crystal  space group  case  theory  remark  highest phonon wavenumber at q = 0 (without LO–TO splitting) [cm⁻¹]  experiment
calcium fluoride  #225  at 8 GPa  DFT-PBE  without LO-TO splitting  350  CaF2 (fluorite, Fm-3m) at ambient pressure: highest zone-centre phonon 320 cm⁻¹ (Raman spectroscopy)
rock-salt ZrC  Fm-3m  -  PET-OMAD-S (machine-learned potential)  without LO-TO splitting  399  zone-centre TO phonon 13 THz (zone-centre optical mode, TO and LO not distinguished)
MoRuNiAl  P4mm  -  MACE-MPA-0 (machine-learned potential)  without LO-TO splitting  257  -
Ti2TaNbC4  #123  -  DFT-PBEsol  doubtful; without LO-TO splitting  687  -